Calculated properties

GaInNAs [#8]; r2SCAN+D3(BJ); formation energy from the elements -0.03 eV per atom
As2Pb2O7 [Fd-3m]; SevenNet-0 (machine-learned potential); formation energy from the elements -1.05 eV per atom
Al2Mg3O6 [#160], pressurized to 12 GPa; PBE+D3; mean atomic volume 10.0 Å^3/atom
ErCr6In6 [Cmmm]; DFT-PBE; mean atomic volume 19.6 Å^3/atom
LiInO2 [P4/nmm], +1.5% biaxial strain in the (001) plane, other dimensions held; PBE+D3(BJ); mean nearest-neighbour (NN) spacing 1.996 Å; shortest bond length from In to its first coordination sphere 1.981 Å; longest In–neighbour distance in the first coordination sphere 2.418 Å
Heusler InAu2Y [#225]; DFT-r2SCAN; density of states N(E) averaged over approximately E_F ± 0.2 eV 0.404 states/eV per atom; avg. Fermi velocity v_F 8.769 10⁵ m/s
Ni3Pt3Fe2 [#115], (001) in-plane biaxial strain of -3%, no out-of-plane cell relaxation; DFT-PBEsol; density of states N(E) averaged over approximately E_F ± 0.2 eV 0.921 states/eV per atom; spin polarization around the Fermi energy -51.64 %; largest local magnetic moment (spin contribution) 2.910 Bohr magnetons; E_strained − E_unstrained 41.30 meV atom⁻¹; ⟨σ_∥⟩ (tension positive) -18.66 GPa
Na2Zn2CSe [P4mm], -2.4% uniaxial strain along [001]; vdW-DF-cx; hole effective mass m_h* harmonically averaged over directions 0.804 m_e
Cr3Zr4N7 [#12], uniaxially strained by -1% along [100]; DFT-PBEsol; longest Zr–neighbour distance in the first coordination sphere 2.293 Å; mean lateral strain ε_lat 0.236 %
In2S [Pn-3m]; WC (remark: doubtful); density of states N(E) averaged over approximately E_F ± 0.2 eV 0.896 states/eV per atom
CuI2 [#137]; r2SCAN+D3(BJ); single-crystal elastic constant C33 20.73 GPa; single-crystal elastic constant C44 9.32 GPa; VRH Poisson's ratio 0.339
RuLuB [#189]; DFT-r2SCAN (remark: doubtful: it includes the strain energy of another functional's geometry); formation energy from the elements -0.46 eV per atom
Sn2Si3Ge5 [I-4m2]; rSCAN; effective mass of electrons 0.15 m_e
CsCl-type RuSi [Pm-3m]; DFT-r2SCAN; mass density 8.645 g/cc; mean nearest-neighbour (NN) spacing 2.526 Å; lattice parameter along the a axis 2.916 Å; minimum nearest-neighbour distance for Ru 2.526 Å [measured: density 8.5 g/cm³ (β, B2), a = 2.913 Å (powder)]
Ta5SiC6 [P31m]; revTPSS (remark: doubtful: it includes the strain energy of another functional's geometry); formation energy from the elements -0.28 eV per atom
PbAg2GeS4 [#40]; DFT-r2SCAN; lattice parameter along the a axis 10.17 Å; b-axis lattice constant 10.38 Å; lattice parameter c 6.900 Å; mass density 5.686 g/cc; mean nearest-neighbour (NN) spacing 2.373 Å
Sn3Cu6Ag6Sb [#25], -3% equibiaxial strain in (001); DFT-PBEsol; ⟨σ_∥⟩ (tension positive) -3.141 GPa
Sc2Sb2S3Se3 [#160], pressurized to 1 GPa; PBE+D3(BJ); lattice parameter along the a axis 3.829 Å; lattice parameter c 54.12 Å; mass density 4.832 g/cc; mean nearest-neighbour (NN) spacing 2.630 Å; average of the 6 shortest interatomic distances from the Sc site 2.673 Å
BiAl2LaO6 [#155]; DFT-PBE; hole effective mass m_h* harmonically averaged over directions 1.867 m_e
GaTlSSe, two-dimensional structure; DFT-PBE (remark: doubtful); ionisation energy 6.62 eV
Cd2SeTe [P3m1]; DFT (LDA); mean atomic volume 30.6 Å^3/atom
Zn4CdMgO6 [#156]; DFT-PBEsol; effective mass of electrons 0.14 m_e
ZrNa4CO6 [#5], -1.5% equibiaxial strain in (010); DFT-PBE (remark: doubtful); hole effective mass m_h* harmonically averaged over directions 3.402 m_e
wurtzite AlSb [P63mc]; MACE-MPA-0 (machine-learned potential); mean atomic volume 29.9 Å^3/atom [measured: AlSb (F-43m): volume 28.86 Å³/atom (diffraction)]
BiSbSe2Te, sheet, +2.25% biaxial strain in its plane; DFT (LDA); ionisation energy 5.90 eV
ThAu [Cmcm], +1.5% biaxial strain in the (001) plane, other dimensions held; MACE-MPA-0 (machine-learned potential); E_strained − E_unstrained 6.682 meV atom⁻¹; ⟨σ_∥⟩ (tension positive) 2.635 GPa
Mg6S5Se [#156]; WC; mean atomic volume 23.1 Å^3/atom
Mn2ZnTe3 [P-3m1]; DFT-r2SCAN; density of states N(E) averaged over approximately E_F ± 0.2 eV 0.438 states/eV per atom; spin polarization around the Fermi energy 13.83 %; largest local magnetic moment (spin contribution) 4.180 Bohr magnetons
Zn2CdMg3O6 [#156]; DFT (LDA); hole effective mass m_h* harmonically averaged over directions 0.983 m_e
VRbCsO3 [#64]; PBE+U; formation energy from the elements -2.21 eV per atom
cubic TiBaO3, -2% equibiaxial strain in (001); DFT-PBE (remark: without LO-TO splitting); highest phonon wavenumber at q = 0 (without LO–TO splitting) 475 cm⁻¹ [measured: unstrained TiBaO3 (P4mm): highest zone-centre phonon 519 cm⁻¹ (polycrystal, Raman)]
MnSi2O5 [#15], treated as non-magnetic; DFT-PBEsol; mean atomic volume 9.5 Å^3/atom